Q: What does PBEsol give for Al₂InSb₂As in Imm2, no. 44?
A: The average volume per atom is 28.7 Å^3/atom.

Q: What does PBE give for Al₃Ag in C2/m, no. 12 (started as P-1)?
A: The average volume per atom is 16.8 Å^3/atom.

Task: estimate the PW91 result for TlAuO₂ in R-3m, no. 166.
Answer: average volume per atom 15.0 Å^3/atom

Q: What does PBE+D3(BJ) give for Sb₄S₃Te₃ in C2/m, no. 12 (+1.5% biaxial strain in the (100) plane)?
A: The average volume per atom is 28.6 Å^3/atom.

Q: What does PBEsol give for InPt₂YAs in P4/nmm, no. 129?
A: The average volume per atom is 20.3 Å^3/atom.

Task: estimate the PBEsol result for SnSi₃ in R3m, no. 160 (-1.5% biaxial strain in the (0001) plane).
Answer: average volume per atom 22.8 Å^3/atom

Task: estimate the PBEsol result for PdCo in Pmm2, no. 25 (no spin).
Answer: average volume per atom 12.4 Å^3/atom

Q: What does PBEsol give for Ga2S3 in R-3c?
A: The average volume per atom is 18.0 Å^3/atom.
As measured, Ga2S3 (Cc) has a volume of 21.34 Å³/atom (294 K, diffraction).